DFT results

crystal	space group	case	method	remark	result	measured
PtNi$_7$Si$_4$	P$\bar{3}$m1	5 GPa	revPBE	-	electronic density of states near the Fermi level (within about 0.4 eV) 0.484 states/eV per atom	-
ordered Sc$_{0.8}$In$_{0.2}$N	I4/m	biaxially strained by -2.4% in the (100) plane, cell otherwise fixed	PBE	-	calculated smallest direct gap 1.517 eV	-
monoclinic ZrO$_2$	-	-1.5% equibiaxial strain in (001)	MACE-MPA-0 (machine-learned potential)	-	atomic volume 12.1 A^3/atom	unstrained ZrO2 (P21/c): volume = 11.88 Å³/atom (diffraction)
tetragonal Ba2 Hf1 O6 Ru1	#123	biaxial ε_∥ = +1.6%, (001) plane	r2SCAN	not the ground state	atomic volume 14.0 A^3/atom	-
H$_4$MnO$_2$Br$_2$	C2/m	+3% [010] uniaxial strain	r2SCAN+rVV10	not the ground state	magnetic moment per atom 0.56 μB/atom	-
Al2 Cl6 Cs1 Rb1	#216	lattice parameters set to CsRbTl2Cl6 values	HSE06@PBE	-	calculated smallest direct gap 4.218 eV	-
double perovskite Ba2FeMoO6	Fm-3m	-	r2SCAN	-	electronic density of states near the Fermi level (within about 0.2 eV) 0.178 states/eV per atom; near-E$_F$ spin polarization -100 %; largest single-site spin moment (m$_{max}$) 3.740 μB	ordered moment = 4.1 μB (for Fe, 10 K, neutron powder diffraction)
SiGe	Pm	-	PET-OMat-S (machine-learned potential)	-	bulk elastic modulus 72 GPa	-
TiBiFe2O6	R3	-	PBE	-	atomic volume 11.8 A^3/atom	-
ScAlN2	P4/mmm	-	r2SCAN	-	hole effective mass m$_h$* harmonically averaged over directions 0.322 m₀	-
Sn$_2$CdIn	Fm$\bar{3}$m	-	PBEsol	doubtful	⟨v$_F$⟩ 8.788 10⁵ m/s	-
InSc3N4	Pmm2	-	PBEsol	-	electron effective mass 0.78 m₀	-
hexagonal La$_2$O$_3$	-	+0.75% equibiaxial strain in (0001)	PBEsol	without LO-TO splitting	ω$_{max}$(Γ) 437 cm-1	unstrained La2O3 (P-3m1): highest zone-centre phonon = 408 cm⁻¹ (single crystal, Raman spectroscopy)
rock-salt TiN	Fm$\bar{3}$m	-	revTPSS	-	atomic volume 9.5 A^3/atom	volume = 9.51 Å³/atom (diffraction)
InAuO	P4/mmm	-	LDA	-	electronic density of states near the Fermi level (within about 0.2 eV) 0.340 states/eV per atom; ⟨v$_F$⟩ 6.229 10⁵ m/s	-
ordered Sn$_{0.75}$Ge$_{0.25}$O$_2$	C2/m	+2% equibiaxial strain in (001)	PBEsol	-	a-axis length 9.498 angstrom; b-axis lattice constant 6.403 angstrom; c-axis length 4.594 angstrom; density 6.617 g/cc; mean nearest-neighbour (NN) spacing 1.979 angstrom; shortest Ge nearest-neighbour distance 1.938 angstrom	-
TiNbAlC	P-3m1	-1.2% uniaxial strain along [1-100]	LDA	-	calculated band-gap energy 0.00 eV	-
ordered InTe$_{0.25}$Se$_{0.5}$S$_{0.25}$	Fmm2	-	PET-OMat-S (machine-learned potential)	-	formation energy from the elements -0.41 eV/atom	-
Sn$_2$GeC	P3m1	-	LDA	-	density 6.324 g/cc; mean nearest-neighbour (NN) spacing 2.299 angstrom; a-axis length 3.850 angstrom; c-axis length 6.589 angstrom; average distance from the Sn site to its first coordination shell 2.274 angstrom	-
V2HF	P-4m2	-	MACE-MPA-0 (machine-learned potential)	doubtful: it relaxed to a cell whose proportions differ from the given one's by over 8%	elastic constant C$_{44}$ 40.65 GPa; Poisson's ratio (Voigt–Reuss–Hill average) 0.356; longitudinal sound velocity v$_l$ (polycrystalline) 6.321 km/s; aggregate shear-wave velocity V$_S$ 2.987 km/s; θ$_D$ from elastic constants 419.4 K	-
WNbS$_3$Se	-	two-dimensional (2D) nanosheet, in-plane uniaxial ε = +0.75%, ⊥ shortest lattice translation	LDA	-	electronic density of states near the Fermi level (within about 0.2 eV) 0.522 states/eV per atom	-
Na$_3$TlF$_6$	Fm$\bar{3}$m	-	AM05	doubtful	hole effective mass m$_h$* harmonically averaged over directions 9.123 m₀	-
CoNiSi$_4$	P4/mmm	-	PET-OMat-S (machine-learned potential)	-	formation energy from the elements -0.43 eV/atom	-
α-AgSbS$_2$	C2/c	-	r2SCAN	-	calculated smallest direct gap 1.750 eV	band gap = 1.7 eV (miargyrite)
Sr$_2$ZrNbO$_6$	Amm2	2 GPa	PBEsol	-	atomic volume 13.4 A^3/atom	-
ZrS$_2$	Fm$\bar{3}$m	-	HSE06	-	calculated band-gap energy 0.52 eV	ZrS2 (P-3m1): band gap = 1.82 eV
CaI$_2$	Pnnm	+0.8% [010] uniaxial strain	PBEsol	-	atomic volume 39.8 A^3/atom	-
I	-	two-dimensional (2D) nanosheet	PBE+D3	-	electronic density of states near the Fermi level (within about 0.4 eV) 0.539 states/eV per atom	-
ScNbSn$_4$	I422	-0.75% equibiaxial strain in (110)	PBEsol	-	atomic volume 22.7 A^3/atom	-
SnGe	F-43m	+0.5% uniaxial strain along [111]	PBE	-	atomic volume 30.1 A^3/atom	-
Sn$_5$C$_3$	P$\bar{4}$3m	-	BLYP	-	electronic density of states near the Fermi level (within about 0.2 eV) 0.216 states/eV per atom; G$_{VRH}$ 32.62 GPa; VRH Young's modulus 82.53 GPa; elastic constant C$_{11}$ 93.37 GPa; elastic constant C$_{12}$ 41.15 GPa; elastic constant C$_{44}$ 37.85 GPa	-
Ga2AlNAs2	P3m1	+0.75% biaxial strain in the (0001) plane	PBEsol+D3(BJ)	-	electronic density of states near the Fermi level (within about 0.2 eV) 0.104 states/eV per atom	-